Calculated properties

SrCu2As2 (space group P-3m1), -2.4% biaxial strain in the (0001) plane
functional: CHGNet 0.3.0 (machine-learned potential)
volume: 21 Å³ per atom

IrRh2NiAl4 (space group Pmm2)
functional: DFT (LDA)
calculated band gap: 0.0 eV

Mg2Co3Pt3C2 (space group P-4m2)
functional: DFT-PBEsol
density of states within about 0.2 eV of the Fermi level: 0.785 states/eV per atom
spin polarisation near the Fermi level: -12.75 %
largest spin moment on one atom: 1.105 μB

nickel oxide (NiO) (space group R-3m), uniaxial [0001] strain of +2.4%, laterally clamped
functional: DFT-PBEsol
remark: doubtful: the k-points may have missed a band edge, or a crossing of bands
mean electron mass: 0.90 electron masses

calcium zinc oxide (Ca5ZnO6) (space group P-6m2), (0001) in-plane biaxial strain of +1.5%
functional: DFT-r2SCAN
strain normal to the (0001) plane: -0.771 %

InGaSeTe (space group P-6m2)
functional: PBEsol+D3(BJ)
remark: doubtful
mean electron mass: 0.27 electron masses

InAl3N2As2 (space group P3m1), P3m1-ordered, unlike-pair fraction 6%
functional: revPBE+D3(BJ)
calculated band gap: 0.0 eV

CaF2-type CoSi2
functional: DFT (LDA)
volume: 12 Å³ per atom
observed: volume = 12.87 Å³/atom (diffraction)